Task: estimate the GLLB-SC result for chalcostibite copper antimony disulfide.
Answer: calculated band gap 2.05 eV
Experimentally, it has an optical gap of 1.5 eV (surface oxidised to antimony oxide, optical measurements).

Q: What does HSE06@PBE give for rosiaite-type lead metaantimonate (uniaxially strained by +0.75% along [1-100])?
A: The calculated band gap is 3.03 eV.
In experiments on PbSb2O6 (P-31m), the optical gap is 3.54 eV (taking the edge as indirect, at an unstated temperature, by diffuse reflectance, on a powder).

Task: estimate the DFT (PBEsol) result for LaIr3B [Pm-3m, No. 221].
Answer: calculated band gap 0.00 eV

Q: What does HSE12 give for PdZnIn4 [P4/mmm, No. 123]?
A: The calculated band gap is 0.00 eV.